{"formula": "Ge₇Si₄C₃", "sg": "R3m, #160", "xc": "r2SCAN meta-GGA", "cell volume per atom [Å³ per atom]": 17}
{"formula": "Nb-Mo compound Nb₃Mo₁₃", "sg": "Amm2, #38", "case": "(001)-plane biaxial strain: -2.4%", "xc": "HSE06 hybrid DFT", "cell volume per atom [Å³ per atom]": 15}
{"formula": "luzonite Cu₃AsS₄", "case": "(100)-plane biaxial strain: +1.2%", "xc": "r2SCAN meta-GGA", "cell volume per atom [Å³ per atom]": 18, "measured": "unstrained Cu3AsS4 (Pmn21): volume = 18.27 Å³/atom (diffraction)"}
{"formula": "bismuth tungsten oxide (Bi₂WO₆)", "sg": "Aea2, #41", "case": "(100)-plane biaxial strain: +2%", "xc": "DFT (PBEsol)", "cell volume per atom [Å³ per atom]": 14, "measured": "unstrained Bi2WO6 (Pca21): volume = 13.53 Å³/atom (296 K, diffraction)"}
{"formula": "Hf-Rh-Pb compound HfRhPb", "sg": "Pnma, #62", "case": "+0.75% [100] uniaxial strain", "xc": "DFT (PBEsol)", "cell volume per atom [Å³ per atom]": 20}
{"formula": "Ti-Zn-Ga compound Ti₂ZnGa", "sg": "P4/mmm, #123", "case": "(001)-plane biaxial strain: +3.6%", "xc": "TM", "cell volume per atom [Å³ per atom]": 15}
{"formula": "C₁₆H₄Cl₄N₄", "sg": "P1̄, #2", "xc": "rVV10", "cell volume per atom [Å³ per atom]": 12, "measured": "volume = 12.89 Å³/atom (296 K, diffraction)"}
{"formula": "Zr3NbO8", "sg": "Pmm2", "xc": "MACE-MPA-0 (machine-learned potential)", "cell volume per atom [Å³ per atom]": 11}
{"formula": "Cu-Zn-Sn compound Cu₁₂Zn₃Sn", "sg": "P4/mmm, #123", "case": "pressure: 4 GPa", "xc": "r2SCAN meta-GGA", "cell volume per atom [Å³ per atom]": 12}
{"formula": "Mg₃S₂Te", "sg": "P6₃mc, #186", "xc": "r2SCAN meta-GGA", "cell volume per atom [Å³ per atom]": 26}
{"formula": "NbSn2S3Se3", "sg": "R3", "xc": "rev-vdW-DF2", "cell volume per atom [Å³ per atom]": 24}
{"formula": "Cu-Al compound Cu₃Al₅", "sg": "C2/m, #12", "xc": "DFT (PBEsol)", "cell volume per atom [Å³ per atom]": 14}